| Crystal | Space group | Case | observed | Method | Remark | Result |
|---|---|---|---|---|---|---|
| RuO₂(110) surface | Pa3̄ | 3.4 Å thick film | - | r²SCAN | doubtful: it includes the strain energy of another functional's geometry | surface energy 1.6 J/m2 |
| Sn2SiGe3 | P3m1 | Al substituting for Sn (next to 4 Sn), 1 in 12 | - | MACE-MPA-0 (machine-learned potential) | - | substitution energy -0.1 eV |
| ordered Si₀.₅Ge₀.₃₇₅Sn₀.₁₂₅ | Pmm2 | neutral germanium monovacancy (V_Ge) (next to 2 Ge and 2 Sn), 32-atom simulation cell | - | LDA | - | mean outward shift of the defect site's first shell of neighbours -0.469 Å; largest shift of a host atom 0.586 Å |
| triclinic RuP₄ | - | neutral ruthenium on the phosphorus site (Ru_P) (site 1 of 6), 30-atom simulation cell, P-rich chemical potentials | - | PBEsol | - | formation energy 5.2 eV |
| CoPdOS | R3m | - | - | PBEsol | - | density of states within about 0.4 eV of the Fermi level 0.539 states/eV per atom |
| zinc-blende ZnTe | - | - | band gap = 2.26 eV | PBEsol | - | computed band gap 1.2 eV |
| chalcopyrite-type SnZnSb₂ | - | aluminum at the tin position (Al_Sn), 12.5% Al-doped | - | PBEsol | - | computed gap between filled and empty levels 0.000 eV |
| tetragonal BiOI | P4/nmm | - | band gap = 1.7 eV (powder, diffuse-reflectance absorption edge) | LAK | - | computed band gap 2.1 eV |
| ZrHfN₂I₂ | R3m | - | - | LDA | doubtful: it includes the strain energy of another functional's geometry | formation energy -2.0 eV/atom |
| NiO(110) surface | Fm3̄m | 4.5 Å thick film | - | PBE | not the ground state; doubtful | surface energy 0.8 J/m2 |
| SrCd2As2 | P-3m1 | (10-11) surface, 10.2 Å film | - | HSE06@PBE | - | computed band gap 1.3 eV |
| Li3AlGa2S6 | C2 | - | - | PBE+D3(BJ) | - | mean spacing of the layers 4.897 Å |
| Ca₂BaF₆ | P3̄m1 | - | - | PBEsol | - | shear modulus (Hill average) 28.82 GPa; Young's modulus (Hill average) 76.48 GPa; elastic constant C11 102.6 GPa; elastic constant C12 58.52 GPa; elastic constant C13 55.16 GPa |
| Ga6N5P | P3m1 | Ge substituting for N (site 2 of 5), 1 in 15 | - | vdW-DF-C09 | - | density of states within about 0.4 eV of the Fermi level 0.095 states/eV per atom |
| Pb₃Ge₈C | Pm | - | - | WC | - | density of states within about 0.4 eV of the Fermi level 0.311 states/eV per atom |
| ordered In₁.₅Ga₀.₅O₃ | R3 | - | - | PBEsol | - | density 7.092 g/cm³; mean distance to the nearest neighbour 2.050 Å; lattice constant a 5.393 Å; lattice constant c 14.23 Å; mean distance from Ga to its 6 nearest neighbours 2.027 Å; mean distance from In to its 6 nearest neighbours 2.193 Å |